tetragonal BaZnGa₂Al in I-4m2
functional: hybrid DFT (HSE06)
computed VBM–CBM gap: 0.00 eV

tetragonal InGaAl₂N₄ in I-42m
functional: GLLB-SC
computed VBM–CBM gap: 3.30 eV

orthorhombic Zn₅SeTe₄ in Imm2
functional: r2SCAN0
computed VBM–CBM gap: 2.99 eV

LiRhS2 in P-3m1, +3% shear strain between [0001] and [1-100]
functional: DD-r2SCANH+SOC
computed VBM–CBM gap: 1.64 eV

hexagonal V₄SiC₂S in P-6m2
functional: DFT (r2SCAN)
computed VBM–CBM gap: 0.00 eV

trigonal MgSiN₂ in P3m1, at the lattice parameters of MgGeN₂
functional: HSEsol
computed VBM–CBM gap: 2.31 eV
measured: unstrained MgSiN2 (Pna21): band gap 5.6 eV (X-ray emission and absorption)

Ti2MnIn in Cmmm
functional: WC
computed VBM–CBM gap: 0.00 eV

hexagonal RbLuTe₂ in P6₃/mmc
functional: DD-PBE0
computed VBM–CBM gap: 2.21 eV

monoclinic Si₃GeC₆ in Cm, ε_biax = +1.5% in the (100) plane, all other strains zero
functional: DFT (r2SCAN)
computed VBM–CBM gap: 1.03 eV

L12 FePt3 in Pm-3m, +3% uniaxial strain along [110], other dimensions held
functional: DFT (r2SCAN)
remark: not the ground state
computed VBM–CBM gap: 0.00 eV

rhombohedral CdCN₂ in R-3m
functional: hybrid DFT (HSE06)
computed VBM–CBM gap: 3.65 eV

orthorhombic Mg₂ZnCdPt₂O₈ in Imm2, under uniaxial strain of +0.5% in the [010] direction
functional: DD-RSH-CAM
computed VBM–CBM gap: 4.00 eV

monoclinic Hf₂Ti₂CN in Pm
functional: hybrid DFT (HSE06)
computed VBM–CBM gap: 0.00 eV

tetragonal RhPdZnGa in P4mm
functional: DFT (r2SCAN)
computed VBM–CBM gap: 0.00 eV

orthorhombic Al₂Ga₂AsSb₃ in Pmm2
functional: DFT (r2SCAN)
computed VBM–CBM gap: 0.57 eV

tetragonal Y₂RuAgC in P4/mmm
functional: hybrid DFT (HSE06)
computed VBM–CBM gap: 0.00 eV

monoclinic TaNbGe₃As in Cm
functional: hybrid DFT (HSE06)
computed VBM–CBM gap: 0.00 eV

orthorhombic YAgTe₂ in Pmm2
functional: PBE0
computed VBM–CBM gap: 1.20 eV

orthorhombic Ga₅Sb₃Te₃ in Pmm2, at the lattice parameters of Al₅Sb₃Te₃
functional: hybrid DFT (HSE06)
computed VBM–CBM gap: 0.68 eV

tetragonal HfRh₄Zn₂Ga in P4/mmm
functional: SCAN
computed VBM–CBM gap: 0.00 eV

hexagonal SrIn₅ in P6/mmm, +1.12% [11-20]/[0001] shear strain
functional: hybrid DFT (HSE06)
computed VBM–CBM gap: 0.00 eV

tetragonal BaAgZnAs₂ in I-4m2
functional: HISS+SOC
computed VBM–CBM gap: 0.00 eV

monoclinic HgZnCdSe₃ in Cc, under uniaxial strain of +1% in the [010] direction
functional: TASK
computed VBM–CBM gap: 1.29 eV

tetragonal BeGaAlSe₄ in I-4, biaxially strained by -1.6% in the (001) plane
functional: hybrid DFT (HSE06)
computed VBM–CBM gap: 2.91 eV

monoclinic K₃Lu₃Se₂S₄ in C2/m
functional: DFT (PBEsol)
computed VBM–CBM gap: 2.06 eV

rhombohedral ZnAlAsS in R3m, ε_biax = -3.6% in the (0001) plane, all other strains zero
functional: hybrid DFT (HSE06)
computed VBM–CBM gap: 2.32 eV

L10 PdCu
functional: DFT (r2SCAN)
computed VBM–CBM gap: 0.00 eV
measured: PdCu (Pm-3m): band gap 0 eV (metallic, no gap)

trigonal YScGaN₃ in P3m1, under uniaxial strain of +0.5% in the [1-100] direction
functional: ωB97X
computed VBM–CBM gap: 6.42 eV

NbAu4 in I4/m, -2.4% uniaxial strain along [001], other dimensions held
functional: HSEsol
computed VBM–CBM gap: 0.00 eV

cubic RbBH₄ in F-43m, at the lattice parameters of CsBH₄
functional: hybrid DFT (HSE06)
computed VBM–CBM gap: 6.96 eV

LuInV2O8 in I-4
functional: DD-r2SCANH
computed VBM–CBM gap: 4.16 eV

wurtzite CdSe, biaxially strained by -1% in the (10-10) plane
functional: BEEF-vdW
computed VBM–CBM gap: 0.54 eV
measured: unstrained CdSe (wurtzite, P63mc): band gap 1.73 eV (at Γ)